Calculated properties

| compound | symmetry | case | functional | result | measured |
|---|---|---|---|---|---|
| β-WB | Cmcm | - | DFT (PBE) | volume 10.5 Å^3/atom | WB (I41/amd): volume = 10.27 Å³/atom (diffraction) |
| ordered Al0.5Ga0.5N | P-6m2 | - | DFT (LDA) | E_form -0.76 eV per atom | - |
| ordered Si0.25Ge0.75 | P-4m2 | - | PET-OMAD-S (machine-learned potential) | lowest zone-centre optic mode frequency (negative when imaginary) 83.70 1/cm | - |
| GeBiGaS4 | I-4m2 | - | DFT (PBE) | calculated density 5.070 g cm⁻³; average nearest-neighbour interatomic distance 2.581 Å; a 5.468 Å; lattice parameter c 10.51 Å; mean first-shell distance at the S site 2.714 Å | - |
| Li2OsFeN6 | R-3 | - | MACE-MPA-0 (machine-learned potential) | volume 9.8 Å^3/atom | - |
| TaAl | Cmmm | - | DFT (r2SCAN) | polycrystalline transverse sound velocity 2.598 km/s; Debye temperature ΘD from the average sound velocity 339.6 K | - |
| NaS | Pm-3m | - | PET-OMat-S (machine-learned potential) | E_form -0.46 eV per atom | Na2S2 (P-62m): formation enthalpy = -94.9 kcal/mol (298 K) |
| LiNbSe3 | C2/c | - | DFT (r2SCAN) | E_form -0.92 eV per atom | - |
| BN2Sc | R3m | - | r2SCAN+SOC | volume 10.0 Å^3/atom | - |
| AuCu9Ga2 | P3m1 | -0.8% biaxial strain in the (0001) plane | PET-OMAD-S (machine-learned potential) | E(ε) − E(0) 1.216 meV per atom; average of the two in-plane principal stresses (tension taken as positive) -1.931 GPa | - |
| Al6AsP5 | P3m1 | - | DFT (PBE) | volume 21.3 Å^3/atom | - |
| hexagonal gadolinium chloride | - | - | DFT (LDA) | total magnetic moment per atom 1.75 μB/atom | saturation moment per atom = 1.75 μB |